ordered Ga0.625Al0.375P in R3m was studied in HSE06, where its volume equals 20 Å³ per atom.
ordered Hg0.5Cd0.5Se in R3m was studied in Stillinger-Weber (force field), where its volume equals 28 Å³ per atom.
WYN3 in R3c was studied in rev-vdW-DF2, where its volume equals 12 Å³ per atom.
Within LDA, CaNiF6 in R-3 (+3% uniaxial strain along [1-100]) is found to have a volume of 11 Å³ per atom.
Within PET-OMAD-S (machine-learned potential), Sn2GeSiO8 in Cmm2 is found to have a volume of 10 Å³ per atom.
ThTeF2 in Pmmn (-0.8% uniaxial strain along [001]) was studied in PBEsol, where its volume equals 19 Å³ per atom.
Within PET-OMat-S (machine-learned potential), Pb2C in I-4m2 is found to have a volume of 26 Å³ per atom.
Within SevenNet-0 (machine-learned potential), SnSiC in P-3m1 (-3% [1-100] uniaxial strain) is found to have a volume of 20 Å³ per atom.
Zn3HgS3Te in R3m (-0.8% [1-100] uniaxial strain) was studied in r2SCANh+SOC, where its volume equals 23 Å³ per atom.
Ga2InN3 in Imm2 was studied in LDA, where its volume equals 12 Å³ per atom.
Within LDA, Y2Si2Se7 in C2/m is found to have a volume of 27 Å³ per atom.
GaAuTe2 in I-42d (+2.4% [110] uniaxial strain) was studied in r²SCAN, where its volume equals 30 Å³ per atom.
Zn2Pb3S2Te3 in Cm was studied in PBEsol, where its volume equals 30 Å³ per atom.
Within PBEsol, In4LaCa in Imm2 is found to have a volume of 27 Å³ per atom.
Within HSEsol, Ru4Ca2Ge2AsP in Amm2 is found to have a volume of 17 Å³ per atom.
Within PBEsol, Ag2BeSiO4 in I-4 is found to have a volume of 11 Å³ per atom.
Within MACE-MPA-0+D3(BJ) (machine-learned potential), SnNa2GeBr6 in R3 is found to have a volume of 31 Å³ per atom.
Within HSE12, HfTaAg in P4/nmm is found to have a volume of 19 Å³ per atom.
Within WC, ordered GaAs0.5Sb0.5 in P3m1 (at p = 6 GPa) is found to have a volume of 24 Å³ per atom.
NbTaAsP in Cm was studied in PET-MAD-S 1.6 (machine-learned potential), where its volume equals 17 Å³ per atom.
In4HgAs4S in R3m was studied in r²SCAN, where its volume equals 28 Å³ per atom.
Within HSE03, B1 titanium(IV) carbide (-1.5% [001] uniaxial strain) is found to have a volume of 10 Å³ per atom. In experiments on unstrained TiC (Fm-3m), the volume is 10.13 Å³/atom (diffraction).
Ca2Mg3Cu in R-3m was studied in PET-OMAD-S (machine-learned potential), where its volume equals 24 Å³ per atom.
RbBrF2 in P63/mmc was studied in revTPSS, where its volume equals 28 Å³ per atom.
Within MACE-MPA-0 (machine-learned potential), Al2TiMg5 in C222 is found to have a volume of 20 Å³ per atom.
Within HSE06, B2NP in P3m1 (+1% biaxial strain in the (10-10) plane) is found to have a volume of 9 Å³ per atom.
Within LDA, zirconium(IV) telluride in R-3m (-1% (0001) biaxial strain) is found to have a volume of 29 Å³ per atom.
Within PBEsol, ZrSi2 in P6222 is found to have a volume of 16 Å³ per atom. In the lab, ZrSi2 (Cmcm) shows a volume of 16.71 Å³/atom (diffraction).
Within rVV10, TiF in R-3m (-2% biaxial strain in the (0001) plane) is found to have a volume of 13 Å³ per atom.
Within PBEsol, rock-salt zinc monoxide in Fm-3m is found to have a volume of 10 Å³ per atom. In the lab, ZnO (P63mc) shows a volume of 11.80 Å³/atom (diffraction).
Within SevenNet-0 (machine-learned potential), ordered BaSe0.25Te0.75 in Cmmm (+0.8% (001) biaxial strain) is found to have a volume of 42 Å³ per atom.
Sn2HfSc3C2 in P3m1 was studied in r²SCAN, where its volume equals 18 Å³ per atom.